As measured, LiAlSe2 (Pna21) has a band gap of 3.6 eV (powder, optical band gap). When lithium aluminum diselenide in I-42d is calculated with evGW@r2SCAN, the computed E_g^dir is 4.809 eV.

We ran DFT-r2SCAN on AgAlO2 in P63/mmc (+2.4% biaxial strain in the (11-20) plane) and found that its E_onset (α = 10 μm⁻¹) is 3.336 eV, its reflectance at 589 nm is 18.15 %, its real part of the complex refractive index at 589 nm is 2.485, its extinction coefficient κ (λ = 589 nm) is 0.000, its real part of the complex refractive index at 193 nm is 0.905 and its extinction coefficient κ (λ = 193 nm) is 0.938.

We ran DFT-PBEsol on a 2D form of GeSSe (same cell size and shape as SnSSe) (remark: doubtful) and found that its ionisation energy is 6.67 eV.

When NiPt in P2/m (+2% uniaxial strain along [001]) is calculated with MEAM (force field), the cell volume per atom is 13.1 A^3/atom.

When Sr2FeO3Cl in P4/nmm is calculated with optB88-vdW (remark: doubtful: it includes the strain energy of another functional's geometry), the formation enthalpy is -2.79 eV per atom.

When Ge2TeSe6 in C2/m (biaxial ε_∥ = +1.6%, (010) plane) is calculated with DFT (LDA), the average DOS within approximately ±0.2 eV of the Fermi level is 0.188 states/eV per atom.

When BeZn3S2Se2 in R3m is calculated with GW (G₀W₀@r2SCAN), the computed E_g^dir is 3.293 eV.

We ran DFT-PBEsol on HfCoIn5 in P4/mmm and found that its average DOS within approximately ±0.2 eV of the Fermi level is 0.470 states/eV per atom, its modulus of rigidity (Hill average) is 38.39 GPa, its Hill-averaged Young's modulus is 101.2 GPa, its stiffness matrix element C11 is 151.3 GPa, its stiffness matrix element C12 is 52.42 GPa and its stiffness matrix element C13 is 69.45 GPa.